Simulation summary

When Ruddlesden-Popper Sr2TiO4 (I4/mmm) is calculated with HSE06, the electronic permittivity is 4.20. In experiments on it, the electronic permittivity is 4.5 (powder, infrared reflectivity fit).

We ran PBE0 on perovskite strontium metagermanate and found that its electronic permittivity is 3.96.

When monocalcium gallate (Pna2_1, #33) is calculated with r2SCAN+D3, the electronic permittivity is 3.30.

We ran RPBE on tetragonal barium dioxide (I4/mmm, #139) and found that its electronic permittivity is 3.41.

When chalcopyrite zinc tin diarsenide (on the r2SCAN+rVV10 structure) is calculated with r2SCAN+rVV10 with independent particles and r2SCAN+rVV10's gap, the electronic permittivity is 14.1. Experimentally, it has an electronic permittivity of 13 (in the basal plane).

We ran PBEsol on BaNd2ZnO5 (I4/mcm) and found that its electronic permittivity is 4.89.

We ran r²SCAN on herzenbergite (stannous sulfide) and found that its electronic permittivity is 11.1. Experiment gives SnS (Pnma) an electronic permittivity of 19 (single crystal, along b, 300 K, oscillator fit to polarised far-infrared reflectivity).

When BaCuB2O5 (C2, #5) (on the r2SCAN+D3 structure) is calculated with HSE06 (remark: on the structure from r²SCAN+D3), the electronic permittivity is 2.96.

We ran PBE+D3 on rutile MnF2 (P42/mnm) (remark: D3 may have made this false) and found that its electronic permittivity is 2.90. In experiments on it, the electronic permittivity is 2.25 (rutile, single crystal, along c, infrared reflectivity).

When chalcopyrite-type zinc germanium diphosphide is calculated with PBE+D3, the electronic permittivity is 11.9. In experiments on it, the electronic permittivity is 10.07 (chalcopyrite).

We ran r2SCAN+D3 on sellaite (magnesium difluoride) and found that its electronic permittivity is 1.95. Experimentally, it has an electronic permittivity of 1.91 (rutile).

We ran RPBE on beryl (Be3Al2Si6O18) and found that its electronic permittivity is 2.53.

We ran PBE+D3 on orthorhombic copper metagermanate and found that its electronic permittivity is 5.65. As measured, it has an electronic permittivity of 3 (along y, axis labelled y in source).

When rock salt nickelous oxide is calculated with PBE+U, the electronic permittivity is 5.57. Measurements on it find an electronic permittivity of 5.7 (298 K).

We ran r2SCAN+rVV10 on wurtzite CdS (P63mc) and found that its electronic permittivity is 5.42. Experimentally, it has an electronic permittivity of 5.4 (wurtzite).

When BaGa2Ge2O8 (P2_1/c, #14) is calculated with PBE0, the electronic permittivity is 2.73.